Simulation summary

Within DFT (r2SCAN), magnesium sulphide (R3m) is found to have a volume of 23 Å³/atom. Experiment gives MgS (Fm-3m) a volume of 17.61 Å³/atom (diffraction).
In₅P₂As₂Sb (R3m) was studied in DFT (r2SCAN), where its lowest optical phonon at the zone centre (negative if imaginary) equals 29.50 cm⁻¹, its mean lattice thermal conductivity at 300 K equals 13.52 W/(m K), its lattice thermal conductivity across the c axis at 300 K equals 15.08 W/(m K) and its mean lattice thermal conductivity at 300 K with a single isotope of each element equals 13.56 W/(m K).
Rb₃O₄F (I4/mmm) was studied in hybrid DFT (HSE06), where its volume equals 21 Å³/atom.
Cd6S5Te (Cm) was studied in DFT (r2SCAN), where its lowest optical phonon at the zone centre (negative if imaginary) equals 28.29 cm⁻¹.
Within AM05, Sr₃CaO₄ (Cmmm) (remark: doubtful) is found to have a mean electron effective mass of 0.53 m_e.
tungsten dinitride (Fd3̄m) (+2.4% (001) biaxial strain) was studied in DFT (r2SCAN), where its energy relative to the unstrained cell equals 9.454 meV/atom and its mean in-plane stress, positive in tension equals 2.521 GPa.
NiCu₃In₂ (P3̄m1) (+2.4% (101̄0) biaxial strain) was studied in hybrid DFT (HSE06) (remark: doubtful), where its energy relative to the unstrained cell equals 5.243 meV/atom.
Ca₂In₂S₅ (P3̄m1) (+0.8% (0001) biaxial strain) was studied in HSE06+D3, where its theoretical band gap equals 1.6 eV.
Within r2SCAN+SOC, MgHfAg4 (Cmmm) is found to have a density of states within about 0.2 eV of the Fermi level of 0.382 states/eV per atom.
Y₃GaN (Pm3̄m) was studied in DFT (LDA), where its volume equals 20 Å³/atom.
Within DFT-PBEsol, HgMgZn2SeTe3 (Pm) is found to have a formation energy of -0.5 eV/atom.
barium tin oxide (R3̄) was studied in DFT (r2SCAN), where its formation energy equals -2.4 eV/atom.